First-principles data

PBEsol run on HfGe (space group P63/mmc), started as NiAs type finished: mean atomic volume = 20 Å^3/atom
r²SCAN run on trigonal Cu3 In2 Ni1 (space group P-3m1), under biaxial strain of -1.2% in the (10-10) plane finished: mean atomic volume = 14 Å^3/atom
PBEsol run on tetragonal Cu1 Mn1 Zn6 (space group P4/mmm) (remark: doubtful: it relaxed to a cell whose proportions differ from the given one's by over 8%) finished: mean atomic volume = 13 Å^3/atom
r²SCAN run on orthorhombic Cu1 Na1 Se1 (space group Cmcm), at 2 GPa finished: mean atomic volume = 20 Å^3/atom [experiment: Cu1 Na1 Se1 (P4/nmm) at ambient pressure: volume 19.11 Å³/atom (diffraction)]
PBEsol run on rhombohedral B2 Fe1 In1 O6 (space group R-3), +1% axial strain in the [11-20] direction (remark: not the ground state) finished: mean atomic volume = 10 Å^3/atom
PBEsol run on rhombohedral Ir1 O2 Pd1 (space group R-3m) (remark: doubtful: two programs disagree under PBEsol) finished: mean atomic volume = 12 Å^3/atom
r²SCAN+SOC run on rhombohedral Cu1 Mo3 Rh1 Ti3 (space group R3) finished: mean atomic volume = 15 Å^3/atom
r²SCAN run on monoclinic Br2 I4 Na1 Rb2 Rh1 (space group C2/m) finished: mean atomic volume = 38 Å^3/atom
BLYP run on hexagonal Al3 Ir2 Pt1 Ti3 (space group P-62m) finished: mean atomic volume = 16 Å^3/atom
optB88-vdW run on LiAg2NbS4 (space group P-42m) finished: mean atomic volume = 28 Å^3/atom
WC run on cubic Ga2 In1 Sn1 (space group Fm-3m) finished: mean atomic volume = 22 Å^3/atom
LDA run on cubic Li1 Rh1 Sn1 Zr1 (space group F-43m) finished: mean atomic volume = 16 Å^3/atom
PBEsol run on orthorhombic Al1 O1 (space group Immm) finished: mean atomic volume = 13 Å^3/atom
r²SCAN run on rhombohedral Ca1 O6 Pb1 Sr1 Zr1 (space group R3), +1.6% axial strain in the [1-100] direction finished: mean atomic volume = 14 Å^3/atom
HSE03 run on Ta2PdAuAl2 (space group C2/m) finished: mean atomic volume = 16 Å^3/atom
PET-OMat-S (machine-learned potential) run on cubic Cu4 Fe1 In1 (space group F-43m) (remark: not the ground state) finished: mean atomic volume = 14 Å^3/atom
PET-MAD-S 1.6 (machine-learned potential) run on tetragonal Be1 P4 Si2 Zn1 (space group I-4) finished: mean atomic volume = 18 Å^3/atom
r²SCAN run on In5Al2P4As3 (space group R3m) finished: mean atomic volume = 25 Å^3/atom
PBEsol run on tetragonal Ag1 Cd1 Cu1 Se4 Sn1 (space group I-4) finished: mean atomic volume = 26 Å^3/atom
MS0 run on cubic Mn4 Os1 Ta1 (space group F-43m) finished: mean atomic volume = 12 Å^3/atom
HSE06 run on In4NP3 (space group R3m), +1% biaxial strain in the (0001) plane finished: mean atomic volume = 23 Å^3/atom
HSE12 run on tetragonal Al3 Co1 Ni1 Ru1 (space group P4mm), under biaxial strain of -2% in the (001) plane finished: mean atomic volume = 12 Å^3/atom
PET-OMAD-S (machine-learned potential) run on rhombohedral Cd5 S1 Se5 Zn1 (space group R3), under biaxial strain of +1% in the (0001) plane finished: mean atomic volume = 27 Å^3/atom
PET-MAD-S 1.6+D3(BJ) (machine-learned potential) run on AgNCO (space group P21/m) finished: mean atomic volume = 14 Å^3/atom [experiment: volume 14.89 Å³/atom (diffraction)]